We ran hybrid DFT (HSE06) on Sr₂CoGe (R3m) and found that its computed band gap Eg is 0.00 eV. When Sr₂Y₂Cu₂SeSTe₄ (Amm2) is calculated with sX-LDA, the computed band gap Eg is 1.08 eV. When Zr₂CuP₂ (P6₃/mmc) is calculated with MS2, the computed band gap Eg is 0.00 eV. We ran TM on Ru₂BiSb (Pmc2₁) (1/1 superlattice) and found that its computed band gap Eg is 0.00 eV. When PbFCl-type lanthanum fluoride selenide (P4/nmm) is calculated with TPSSh, the computed band gap Eg is 1.74 eV. Experimentally, LaSeF (P4/nmm) has a band gap of 2.3 eV (powder, diffuse reflectance). When Ir₂Sn₂SeS (P1̄) (4/4 superlattice) is calculated with GW (G₀W₀@r2SCAN), the computed band gap Eg is 1.10 eV. When ZrSnO₄ (Cmmm) (1/1 superlattice) is calculated with hybrid DFT (HSE06), the computed band gap Eg is 3.95 eV. We ran HISS on Sc4Cu2ZnAl (R-3m) and found that its computed band gap Eg is 0.00 eV.